{"formula": "W", "sg": "Im-3m", "xc": "PBEsol", "N(E) within ~0.2 eV of E_F [states/eV per atom]": 0.450, "Fermi velocity averaged over the Fermi surface [10⁵ m/s]": 8.363, "VRH shear modulus G [GPa]": 154.8, "E_Hill [GPa]": 401.2, "elastic stiffness coefficient c11 [GPa]": 547.0, "elastic stiffness coefficient c12 [GPa]": 217.2, "experimental value": "shear modulus = 161 GPa (polycrystal, 293 K), Young's modulus = 405 GPa (298 K, fibre), C11 = 501 GPa (bcc), C12 = 206 GPa (single crystal)"}
{"formula": "aluminum arsenide", "case": "+0.5% uniaxial strain along [111]", "xc": "GFN1-xTB (tight binding)", "volume per atom [Å³ per atom]": 22, "experimental value": "unstrained AlAs (F-43m): volume = 22.67 Å³/atom (diffraction)"}
{"formula": "chalcopyrite zinc tin antimonide", "xc": "PBEsol", "elastic stiffness coefficient c44 [GPa]": 30.35, "Hill-averaged Poisson ratio": 0.285, "longitudinal wave velocity of the polycrystalline aggregate [km s⁻¹]": 3.714, "isotropic aggregate V_S [km s⁻¹]": 2.035, "Debye temperature from elastic wave velocities [K]": 214.9, "experimental value": "longitudinal speed of sound = 4.028 km/s (polycrystal, 295 K, ultrasonic pulse echo), transverse speed of sound = 2.3 km/s (corrected for porosity, at room temperature, by ultrasonic pulse echo, on a sintered polycrystal of 85% density), Debye temperature = 243 K (polycrystal, from elastic constants, from pulse-echo speeds of sound extrapolated to zero porosity)"}
{"formula": "WMoGe", "sg": "P3m1", "xc": "PBEsol", "softest optical mode frequency at q = 0 (negative if unstable) [1/cm]": 53.51}